Simulation summary

| Crystal | Space group | System | Theory | Remark | Maximum zone-center phonon frequency (no LO-TO splitting) [cm^-1] | measured |
|---|---|---|---|---|---|---|
| Ag4CaAs2 | R-3m | on the lattice of Ag4CaSb2 | DFT (r2SCAN) | without LO-TO splitting | 142 | - |
| TaIr$_{7}$ | #225 | - | DFT (PBEsol) | without LO-TO splitting | 204 | - |
| CoSi$_{2}$ | #140 | - | PET-OMat-S (machine-learned potential) | without LO-TO splitting | 403 | - |
| WTiSe$_{3}$Te | #156 | (0001) biaxial strain, ε = -4.5% | rVV10 | without LO-TO splitting | 330 | - |
| Hg6STe5 | C222 | - | DFT (PBEsol) | without LO-TO splitting | 228 | - |
| NbIr$_{3}$ | #221 | under uniaxial strain of +3% in the [110] direction, other dimensions fixed | DFT (r2SCAN) | without LO-TO splitting | 170 | - |
| CaZn$_{3}$O$_{4}$ | #215 | - | DFT (PBEsol) | without LO-TO splitting | 509 | - |
| Mo$_{3}$Au$_{2}$ | #139 | - | PET-OMAD-S (machine-learned potential) | without LO-TO splitting | 239 | - |
| Mn$_{2}$GeTe$_{4}$ | #121 | - | DFT (PBEsol) | without LO-TO splitting | 222 | - |
| w-BN | #186 | applied [11$\bar{2}$0]–[1$\bar{1}$00] shear of +2.25% | DFT (PBEsol) | without LO-TO splitting | 1118 | unstrained BN (hexagonal, AA' stacking, P63/mmc): highest zone-centre phonon 1367 cm⁻¹ (infrared spectroscopy) |
| Ti$_{4}$Al$_{3}$ | #191 | - | HISS | without LO-TO splitting | 509 | - |
| Sc$_{2}$AgIn | #123 | at 1 GPa | HSE03 | doubtful; without LO-TO splitting | 223 | - |
| orthorhombic YInO$_{3}$ | - | (001) biaxial strain, ε = -1.5% | DFT (PBEsol) | without LO-TO splitting | 626 | unstrained YInO3 (P63cm): highest zone-centre phonon 611 cm⁻¹ (powder, 295 K, Raman) |
| Pt4Si3Ge | Pm | - | DFT (r2SCAN) | without LO-TO splitting | 402 | - |
| Nb$_{3}$Fe | #225 | - | DFT (PBEsol) | without LO-TO splitting | 236 | - |
| Rb5KO2Te | P4/mmm | - | DFT (PBEsol) | without LO-TO splitting | 290 | - |